Computed values

| formula | symmetry | system | method | remark | highest phonon wavenumber at q = 0 (without LO–TO splitting) [cm^-1] | experiment |
|---|---|---|---|---|---|---|
| TiSi | Cmmm | +2.25% biaxial strain in the (001) plane | RPBE | without LO-TO splitting | 339 | - |
| rhombohedral Pb$_3$ZnSSe$_3$ | R3m | - | rev-vdW-DF2 | without LO-TO splitting | 290 | - |
| B1 zirconium nitride | - | biaxially strained by +1.5% in the (001) plane | LDA | without LO-TO splitting | 526 | - |
| orthorhombic AgLiTa$_2$S$_6$ | Cmmm | - | MACE-MPA-0 (machine-learned potential) | without LO-TO splitting | 390 | - |
| Mg2CdZn3O6 | R3 | - | PET-OMat-S (machine-learned potential) | without LO-TO splitting | 562 | - |
| tetragonal strontium carbide | - | +1.5% uniaxial strain parallel to [110] | GGA-PBEsol | without LO-TO splitting | 1840 | unstrained SrC2 (I4/mmm): highest zone-centre phonon = 1852 cm⁻¹ (Raman) |
| tetragonal LiNiAsO$_4$ | I-4 | - | PET-OMat-S (machine-learned potential) | without LO-TO splitting | 764 | - |
| hcp silver | P6$_3$/mmc | biaxially strained by -0.75% in the (0001) plane | PET-OMat-S (machine-learned potential) | without LO-TO splitting | 155 | - |
| t-tellurium | - | biaxially strained by +0.5% in the (0001) plane | PET-MAD-S 1.6 (machine-learned potential) | without LO-TO splitting | 139 | unstrained Te (P3221): highest zone-centre phonon = 141 cm⁻¹ (Raman at room temperature) |
| monoclinic HfTa$_2$W$_4$N$_7$ | C2/m | - | SevenNet-0 (machine-learned potential) | without LO-TO splitting | 573 | - |
| Hf4VCN4 | R3m | - | SevenNet-l3i5 (machine-learned potential) | without LO-TO splitting | 619 | - |
| orthorhombic InGa$_2$Sb$_2$As | Imm2 | with the lattice vectors of InAl$_2$Sb$_2$As | PET-OMat-S (machine-learned potential) | without LO-TO splitting | 233 | - |
| tetragonal SnSc$_2$Te$_4$ | I-4m2 | - | PET-OMAD-S (machine-learned potential) | without LO-TO splitting | 219 | - |
| cubic MnCoAgSn | F-43m | - | SevenNet-l3i5 (machine-learned potential) | without LO-TO splitting | 162 | - |
| tetragonal ordered Ge$_{0.75}$Si$_{0.25}$ | P-4m2 | biaxially strained by -2% in the (100) plane | rVV10 | without LO-TO splitting | 391 | - |
| MgZnO2 | P3m1 | +1.2% biaxial strain in the (0001) plane | GGA-PBE | without LO-TO splitting | 507 | - |
| hexagonal MoPb$_2$ | P6$_2$22 | - | GGA-PBE | without LO-TO splitting | 150 | - |
| Cd2SeTe | P3m1 | +3% biaxial strain in the (0001) plane, other dimensions held | GGA-PBE | without LO-TO splitting | 153 | - |
| cubic K2TeCl6 | Fm-3m | - | PET-OMAD-S (machine-learned potential) | without LO-TO splitting | 292 | K2TeCl6 (phase not stated): highest zone-centre phonon = 301 cm⁻¹ (Raman-active A1g Te-Cl stretch, IR and Raman) |
| MnNbO4 | Cmmm | - | PET-OMat-S (machine-learned potential) | not the ground state; without LO-TO splitting | 737 | - |
| Sn2Ge3Si3 | Cm | - | MACE-MPA-0 (machine-learned potential) | without LO-TO splitting | 384 | - |
| anatase (titanium dioxide) | - | biaxially strained by +1% in the (001) plane | GGA-PBEsol | without LO-TO splitting | 598 | unstrained TiO2 (anatase, I41/amd): highest zone-centre phonon = 639 cm⁻¹ (powder, Raman) |
| monoclinic ordered AlSb$_{0.25}$P$_{0.25}$As$_{0.5}$ | Pm | biaxially strained by -1% in the (001) plane | PET-OMat-S (machine-learned potential) | without LO-TO splitting | 394 | - |
| rocksalt chromium nitride | Fm-3m | - | PET-OMat-S (machine-learned potential) | not the ground state; without LO-TO splitting | 187 | CrN (Fm-3m): highest zone-centre phonon = 403 cm⁻¹ (film, 300 K, far-infrared ellipsometry) |